| Compound | Symmetry | System | Method | Remark | Result | measured |
|---|---|---|---|---|---|---|
| ordered Si0.5Ge0.5 | Cm | - | HSE06@PBE | doubtful: the step to a band edge, which was taken from another method's bands, may not hold here | computed smallest direct gap 0.938 eV | - |
| Cs2CdSe2O6 | R-3m | - | GGA-PBE | - | electron effective mass 0.60 m_e | - |
| Zr2TiMoSe8 | P2/m | -4.5% uniaxial strain along [010], other dimensions held | vdW-DF-cx | doubtful: the average over energy may be far from the value at the Fermi level itself, and can even change the other way | density of states within about 0.4 eV of the Fermi level 0.460 states/eV per atom | - |
| ordered PbZr0.5Ti0.5O3 | P4mm | biaxial ε∥ = +2.4%, (110) plane | r²SCAN | - | computed smallest direct gap 2.543 eV | - |
| ordered Ge0.25Si0.75O2 | Imm2 | - | LDA | doubtful: it includes the strain energy of another functional's geometry | formation energy -2.84 eV/atom | - |
| CsCl-type KBr | - | 8 GPa | GGA-PBEsol | without LO-TO splitting | highest zone-center phonon 164 cm-1 | KBr (Fm-3m): highest zone-centre phonon 115 cm⁻¹ (film, far-infrared transmission) |
| In2GaP3 | I-4m2 | in the unit cell of In2GaAs3 | GGA-PBEsol | doubtful: the gap is so narrow that the bands may be crossed or inverted | computed smallest direct gap 0.128 eV | - |
| Cs2HgS2 | Pbam | biaxial ε∥ = -1.2%, (010) plane | GGA-PBEsol | - | lattice constant a 7.823 Å; lattice constant b 10.22 Å; lattice constant c 4.469 Å; density 4.932 g/cm³; mean distance to the nearest neighbour 2.801 Å; shortest distance from Cs to its first shell of neighbours 3.540 Å | - |
| ZrTi2SnO8 | Imm2 | - | MS2 | - | hole mass (harmonic mean over directions) 2.014 m_e | - |
| Pb2LaPS6 | C2/m | - | PET-MAD-S 1.6 (machine-learned potential) | - | formation energy -0.75 eV/atom | - |
| CaZn3O4 | Amm2 | biaxial ε∥ = -2%, (010) plane | LDA | - | computed band gap 1.53 eV | - |
| LaBi5Al2O12 | Cm | - | HSE06@PBE | - | computed smallest direct gap 3.901 eV | - |